With PBEsol+D3(BJ), we obtain for Ge7Pb (space group Pmm2, #25) a volume of 24 Å³ per atom.
Calculations on layered perovskite KLaO4Ti with GGA-PBEsol (remark: without LO-TO splitting) yield a top optical phonon of 863 cm⁻¹.
Calculations on rutile GeO2 (space group P42/mnm) (+0.5% biaxial strain in the (001) plane) with rigid-ion Morse (force field) yield an energy relative to the unstrained cell of 0.721 meV/atom and a mean in-plane stress, positive in tension of 2.429 GPa.
Calculations on SnSi5 (space group P3m1) with PET-MAD-S 1.6 (machine-learned potential) yield a volume of 22 Å³ per atom.
With GGA-PBEsol, we obtain for PtCu3 (space group P-6m2) a density of states within about 0.2 eV of the Fermi level of 0.348 states/eV per atom and a mean Fermi velocity of 8.350 10⁵ m/s.
With GGA-PBEsol, we obtain for a sheet of CuSe (cupric selenide) (constrained to the FeSe lattice) (remark: without LO-TO splitting) a top optical phonon of 237 cm⁻¹.
With GGA-PBEsol, we obtain for ScAlO3 (space group I4/mcm) (at 4 GPa) a lattice constant a of 5.064 Å, a lattice constant c of 7.145 Å, a density of 4.348 g/cm³, a mean distance to the nearest neighbour of 1.899 Å, a shortest distance from Al to its first shell of neighbours of 1.786 Å and a longest distance from Al to its first shell of neighbours of 1.873 Å. In the lab, ScAlO3 (perovskite, Pnma) at ambient pressure shows a density of 4.28 g/cm³.
Calculations on Co5Gd (space group P6/mmm, #191) (-3% uniaxial deformation along [0001]) with WC yield a density of states within about 0.2 eV of the Fermi level of 1.708 states/eV per atom, a spin polarisation near the Fermi level of -76.45 % and a largest spin moment on one atom of 6.774 μB.
Calculations on FeLi4O6Os (space group C2, #5) with PBE+U yield a lattice constant a of 5.161 Å, a lattice constant b of 8.909 Å, a lattice constant c of 5.156 Å and a β of the conventional cell of 109.8 °.
With PET-OMat-S (machine-learned potential), we obtain for zinc-blende Si0.5Ge0.5 (space group F-43m, #216) a shear modulus (Hill average) of 53.28 GPa, a Young's modulus (Hill average) of 128.3 GPa, an elastic constant C11 of 124.9 GPa, an elastic constant C12 of 46.11 GPa and an elastic constant C44 of 65.21 GPa.
Calculations on ordered Sn0.5Si0.5O2 (space group Cc, #9) with MACE-MPA-0 (machine-learned potential) yield a shear modulus (Hill average) of 15.62 GPa, a Young's modulus (Hill average) of 38.16 GPa, a Poisson's ratio (Hill average) of 0.222, a longitudinal speed of sound in a polycrystal of 3.725 km/s, a transverse speed of sound in a polycrystal of 2.227 km/s and an elastic Debye temperature of 277.3 K.
With PET-OMAD-S (machine-learned potential), we obtain for h-tungstia (space group P6/mmm, #191) (+0.8% uniaxial deformation along [0001]) a volume of 15 Å³ per atom. As measured, unstrained WO3 (P6/mmm) has a volume of 14.99 Å³/atom (diffraction).
With GGA-PBEsol, we obtain for rock-salt silver monochloride (space group Fm-3m, #225) (constrained to the NaCl lattice) a mean electronic relative permittivity of 5.178, a long-wavelength refractive index (mean over directions) of 2.275 and a birefringence (extraordinary less ordinary index) of 0.000. Experiment gives unstrained AgCl (Fm-3m) an electronic permittivity of 3.97. Experiment gives unstrained AgCl (face centered cubic, Fm-3m) a refractive index of 2.07 (at 600 nm).
With GGA-PBEsol, we obtain for AlGeNa (space group P4/nmm, #129) a density of states within about 0.2 eV of the Fermi level of 0.149 states/eV per atom.
Calculations on ordered Ge0.5Si2.5N4 (space group Pm, #6) (applied [001]–[010] shear of +3.38%) with PBE0@PBE yield a calculated band gap of 6.2 eV.
Calculations on ordered Ge0.5Si1.5C3 (space group Cm, #8) (biaxial ε_∥ = -2.4%, (010) plane) with r²SCAN yield a density of states within about 0.2 eV of the Fermi level of 0.061 states/eV per atom and a mean in-plane stress, positive in tension of -13.48 GPa.